Co4NiCu [P3m1] by EAM (force field) -> min. optical phonon freq. at Γ (imag. as negative) 64.19 cm-1
orthorhombic Au3Cu2Pd3(100) surface [Immm, no. 71], film thickness 9.8 Å by r²SCAN+SOC -> calculated VBM–CBM gap 0.00 eV
orthorhombic Al2Pd5Y [Fmmm, no. 69], Al-site Ni, substitution level 1/8 by DFT-r2SCAN -> ΔE_sub 2.18 eV
NiAu4Zn3 [P4/mmm], neutral Au vacancy (next to 6 Au, 4 Ni and 4 Zn), 32-atom cell, from the pure elements by PET-OMAD-S (machine-learned potential) -> formation enthalpy 1.05 eV
tetragonal AuC2K(110) surface [P4/mmm, no. 123], film thickness 9.0 Å by HSE12 -> ionization potential (IP) 5.72 eV
triclinic Pb4Sn3Te7 [P-1, no. 2] by DFT-r2SCAN -> calculated width of the largest electronic gap close to EF 0.382 eV, calculated HOMO-LUMO gap 0.382 eV
monoclinic BiSb5Se9 [Cm, no. 8] by r²SCAN+D3(BJ) -> calculated VBM–CBM gap 0.24 eV
monoclinic BInIrNi2 [P2/m, no. 10] by DFT-PBEsol -> mean density of states in a window of roughly ±0.4 eV centred on EF 0.467 states/eV per atom
MnPt2Al4 [R-3m] by PBEsol+SOC -> magnetic moment per atom 0.28 Bohr magnetons per atom
monoclinic Cl2O5Sb4 [P21/c, no. 14], Cl-site S, substitution level 1/8 by DFT-HSE06 -> calculated width of the largest electronic gap close to EF 2.224 eV, calculated HOMO-LUMO gap 1.257 eV, total magnetization of the cell 1 Bohr magnetons, largest single-site spin moment (m_max) 0.416 Bohr magnetons [experiment: undoped Cl2O5Sb4 (monoclinic, P21/c): band gap = 3.37 eV (powder, UV-vis diffuse reflectance)]
monoclinic Mg2N3Ta(110) surface [C2/c, no. 15], film thickness 5.0 Å by DFT-r2SCAN -> calculated smallest direct gap 2.274 eV
tetragonal AuTa(110) surface [P4/mmm, no. 123], film thickness 12.2 Å by DFT-PBEsol -> E_vac − EF 4.45 eV